* Ag2F3 (P4/mmm): GGA-PBEsol average volume per atom 17.4 Å³ per atom
* Ta5Ga3 (I4/mcm): r2SCAN meta-GGA average volume per atom 16.6 Å³ per atom
* HfTiGe (P4/nmm), (110) biaxial strain, ε = +2%: rMS-RPBEl average volume per atom 18.2 Å³ per atom
* FeNi5 (P4/mmm): SevenNet-l3i5 (machine-learned potential) average volume per atom 11.0 Å³ per atom
* Sr4AuAg3 (Pmm2): vdW-DF2 average volume per atom 32.6 Å³ per atom
* ordered Zr0.5Ti0.5Se2 (P2/m), (001) biaxial strain, ε = -3%: HSE06+D3(BJ) average volume per atom 20.9 Å³ per atom [experimental value: unstrained Zr0.5Ti0.5Se2 (P2/m): volume 23.13 Å³/atom (diffraction)]
* Ti3MoCo4 (R-3m): MACE-MPA-0 (machine-learned potential) average volume per atom 13.2 Å³ per atom
* ScSi (Pnma): MACE-MPA-0 (machine-learned potential) average volume per atom 18.0 Å³ per atom
* InAl7As7P (Cm), (100) biaxial strain, ε = -3%: SevenNet-0 (machine-learned potential) average volume per atom 22.9 Å³ per atom
* CsRbMgH4 (Cmcm): SCAN+rVV10 average volume per atom 18.1 Å³ per atom
* Pd3Ni3GeSi5 (P4mm): HSE06 hybrid DFT average volume per atom 13.0 Å³ per atom
* Au3Ni4Si (P4/mmm), under an applied pressure of 9 GPa: GGA-PBEsol average volume per atom 12.4 Å³ per atom